DFT results

Formula; Space group; System; Method; Remark; Result; expt.
ordered Mg0.4Zn0.6O; Cm; -; rigid-ion Morse (force field); without LO-TO splitting; highest optical phonon frequency at Γ 647 cm^-1; -
AlCu; R-3m; -; PET-OMat-S (machine-learned potential); -; V/N 13.6 A^3/atom; AlCu (C2/m): volume 14.03 Å³/atom (diffraction)
alpha-lithium aluminum oxide; R-3m; -; HSE06+D3(BJ); -; theoretical Eg (direct) 8.119 eV; -
AuInS3; Cc; biaxially strained by +0.75% in the (001) plane; GGA-PBEsol; -; effective mass of electrons 0.72 mₑ; -
Ge5Si3C2; R3m; -; GGA-PBEsol; -; V/N 17.3 A^3/atom; -
rock-salt titanium nitride; -; -; GGA-PBE; -; compression modulus 279 GPa; bulk modulus 292 GPa
tetragonal PTO; -; ε_[100] = +1.5%, uniaxial; GW (G₀W₀@PBEsol); -; theoretical Eg (direct) 4.591 eV; -
GaBa6N5; P63/mcm; -; r²SCAN+D3(BJ); -; enthalpy of formation -0.67 eV/atom; -
ZnAgH2; P4/mmm; -; DFT-LDA; doubtful: it includes the strain energy of another functional's geometry; enthalpy of formation 0.45 eV/atom; -
Fe3MnN; Pm-3m; [110] axis strained by -3%, remaining dimensions unchanged; DFT-LDA; -; "DOS within ~0.2 eV of EF 1.404 states/eV per atom; spin polarization around the Fermi energy -15.70 %; maximum local spin moment 3.587 μ_B"; -
Sn2NiCu5; Pmm2; ε_[010] = +0.8%, uniaxial; SevenNet-0 (machine-learned potential); -; "ΔE vs. the undeformed cell 0.213 meV per atom; tension-positive uniaxial stress 0.595 GPa"; -
paratellurite (tellurium dioxide); -; ε_[110] = -3.6%, uniaxial; r²SCAN; -; "hole conductivity effective mass (directional harmonic mean) 1.647 mₑ; ΔE vs. the undeformed cell 7.798 meV per atom; tension-positive uniaxial stress -4.540 GPa"; -
AlPdCuAg; F-43m; -; r²SCAN; -; frequency of the lowest Γ-point optical mode (negative values denote imaginary frequencies) 134.2 cm^-1; -
CdSiBi2; P3m1; -; PET-MAD-S 1.6 (machine-learned potential); -; compression modulus 38 GPa; -
Ga3In3Se2STe3; -; sheet; GGA-PBE; doubtful; ionization energy 4.71 eV; -
Ti2Hf3Si3; P63/mcm; -; r²SCAN; -; DOS within ~0.4 eV of EF 0.502 states/eV per atom; -
lanthanum diiodide; -; sheet, strained +0.8% along both in-plane axes; GGA-PBEsol; -; "DOS within ~0.2 eV of EF 0.378 states/eV per atom; ΔE vs. the undeformed cell 1.376 meV per atom; mean in-plane stress (σxx + σyy)/2 (negative in compression) 0.563 N/m"; -
Sc2In2Al3N7; Cm; -2.25% biaxial strain in the (001) plane; GGA-PBEsol; -; effective mass of electrons 0.77 mₑ; -
GaYBa2Te5; Cmc21; -; GGA-PBE; -; theoretical Eg (direct) 0.361 eV; band gap 1.08 eV (powder, diffuse reflectance)
ordered SrZr0.5Ti0.5O3; I4/m; -; GGA-PBEsol; -; theoretical band gap 2.67 eV; -
Pb3HfSn2O9; Cmmm; at 6 GPa; SevenNet-0 (machine-learned potential); -; V/N 13.7 A^3/atom; -
ordered In0.5Al0.5As0.5Sb0.5; R3m; -; SevenNet-l3i5 (machine-learned potential); -; enthalpy of formation -0.21 eV/atom; -
La2ZrTiO7; Cmc21; -1% uniaxial strain along [100]; GGA-PBEsol; -; V/N 13.5 A^3/atom; -
SnPbTe2; P4/mmm; -; PW91; -; compression modulus 41 GPa; -